Calculated properties

- Be2TaVC2 in P-6m2, -0.75% biaxial strain in the (10-10) plane: GGA-PBEsol average DOS within approximately ±0.2 eV of the Fermi level 0.454 states/eV per atom, E_strain 1.786 meV per atom, ⟨σ∥⟩ (tension positive) -3.957 GPa
- D019 V₃Sn: r²SCAN average DOS within approximately ±0.2 eV of the Fermi level 1.162 states/eV per atom
- Al₃PAs₂ in I4̄m2: PET-MAD-S 1.6+D3(BJ) (machine-learned potential) cell volume per atom 21.8 Å3/atom
- Rh2O3(III)-type In₂O₃, shear strain of +1.5% between the [100] and [001] directions: PBE0 (remark: doubtful: the step to a band edge, which was taken from another method's bands, may not hold here) theoretical band gap Eg 3.34 eV [experimental value: unstrained In2O3 (bixbyite, Ia-3): band gap 2.9 eV (direct)]
- MgSnN₂ in R3m, pressurized to 10 GPa: GGA-PBE (remark: without LO-TO splitting) maximum zone-center phonon frequency (no LO-TO splitting) 686 cm^-1
- merenskyite (PdTe₂): r2SCAN+rVV10 cell volume per atom 24.6 Å3/atom [experimental value: volume 23.90 Å³/atom (113 K, diffraction)]
- LiNbCl₆, two-dimensional crystal: HSE06@PBE electron affinity 4.57 eV
- SrHfFe₂Ga₁₀ in Pmmm: GGA-PBE average DOS within approximately ±0.4 eV of the Fermi level 0.471 states/eV per atom
- CsCl-type CsI in Pm3̄m: SCAN me* 0.30 m_e [experimental value: electron mass 0.96 m_e (CsCl type, polaron mass)]
- HfPtTe₄ in P2/m: PBE+D3(BJ) ρ 9.126 g/cm³, average distance from each atom to its closest neighbor 2.769 Å, lattice parameter a 6.045 Å, lattice parameter b 3.988 Å, c lattice constant 6.673 Å, β (conventional cell) 91.02 °
- ordered VW₀.₅Mo₀.₅ in Fm3̄m: GGA-PBEsol cell volume per atom 14.1 Å3/atom
- HfMoSi₂C₄ in P3m1, (0001) plane strained biaxially by -3%, remaining dimensions unchanged: GGA-PBE E_strain 32.66 meV per atom, ⟨σ∥⟩ (tension positive) -14.81 GPa
- ordered Sc₀.₅Ga₀.₅N in P3m1: GGA-PBEsol cell volume per atom 12.8 Å3/atom
- ordered MgS₀.₅Se₀.₅ in P4̄m2: GW (G₀W₀@PBE) theoretical band gap Eg 4.35 eV
- scheelite LuNbO4 in I41/a, at 5 GPa: r²SCAN lattice parameter a 5.099 Å, c lattice constant 10.68 Å, ρ 7.940 g/cm³, average distance from each atom to its closest neighbor 1.939 Å, mean distance d_avg of the 8 nearest atoms from the Lu site 2.292 Å
- Sn₇Si₅ in P3m1: SevenNet-l3i5 (machine-learned potential) B0 53 GPa